Experimentally, In2Si2O7 (C2/m) has a volume of 11.89 Å³/atom (300 K, diffraction). According to SevenNet-l3i5 (machine-learned potential), thortveitite-type In2Si2O7 has an average volume per atom of 12 Å³ per atom. In experiments on YZn (Pm-3m), the volume is 22.56 Å³/atom (diffraction). According to GGA-PBEsol, CsCl-type YZn has an average volume per atom of 22 Å³ per atom. According to GGA-PBE, TlIn (Imma) has an average volume per atom of 29 Å³ per atom. According to MACE-MPA-0 (machine-learned potential), triclinic SnSi3S4Se4 (#1) has an average volume per atom of 27 Å³ per atom. According to r²SCAN, rhombohedral InGa2AlSb4 (#160) has an average volume per atom of 31 Å³ per atom. According to PET-OMAD-S (machine-learned potential), rhombohedral YTeF (#166) has an average volume per atom of 24 Å³ per atom. At the MACE-MPA-0 (machine-learned potential) level, Na2Li2Ta3NbO12 (R3) shows an average volume per atom of 12 Å³ per atom. At the r²SCAN level, tetragonal HfV2H4 (#88) shows an average volume per atom of 8 Å³ per atom. According to GGA-PBE, rhombohedral Al5P2As3 (#160) has an average volume per atom of 22 Å³ per atom. At the GGA-PBEsol level, orthorhombic In3AsP2 (#36) shows an average volume per atom of 26 Å³ per atom. Measurements on NaF (Fm-3m) find a volume of 12.44 Å³/atom (303 K, diffraction). According to PBE+D3, rock salt NaF has an average volume per atom of 13 Å³ per atom. At the PET-OMat-S (machine-learned potential) level, rhombohedral MgPb (#166) shows an average volume per atom of 27 Å³ per atom. According to PET-OMAD-S (machine-learned potential), half-Heusler ScPdSb has an average volume per atom of 21 Å³ per atom. In experiments on Al2O3 (R-3c), the volume is 8.50 Å³/atom (diffraction). According to SevenNet-l3i5+D3(BJ) (machine-learned potential), alpha-Al2O3 (R-3c) has an average volume per atom of 9 Å³ per atom. At the r²SCAN level, tetragonal YNi2B2C (#139) shows an average volume per atom of 11 Å³ per atom. As measured, RbCdCl3 (Pnma) has a volume of 26.90 Å³/atom (diffraction). At the MACE-MPA-0 (machine-learned potential) level, cubic RbCdCl3 shows an average volume per atom of 30 Å³ per atom. At the PET-OMat-S+D3(BJ) (machine-learned potential) level, WMo3S8 (Cm) shows an average volume per atom of 18 Å³ per atom. Experiment gives CuInSe2 (I-42d) a volume of 24.29 Å³/atom (diffraction). According to SevenNet-0 (machine-learned potential), chalcopyrite CuInSe2 (I-42d) has an average volume per atom of 25 Å³ per atom. According to GGA-PBE, β-NaFeO2-type LiInSe2 has an average volume per atom of 27 Å³ per atom. According to PET-OMat-S (machine-learned potential), monoclinic Sc2AlN3 (#11) has an average volume per atom of 11 Å³ per atom. In the lab, LaNi2Si (R-3m) shows a volume of 17.63 Å³/atom (293 K, diffraction). According to MACE-MPA-0 (machine-learned potential), rhombohedral LaNi2Si (#166) has an average volume per atom of 18 Å³ per atom. According to PET-OMat-S+D3(BJ) (machine-learned potential), BiTeI (P63mc) has an average volume per atom of 37 Å³ per atom. According to LDA, triclinic NbMoAs4 (#1) has an average volume per atom of 17 Å³ per atom. According to PET-OMat-S (machine-learned potential), orthorhombic Zr3VO8 (#71) has an average volume per atom of 12 Å³ per atom.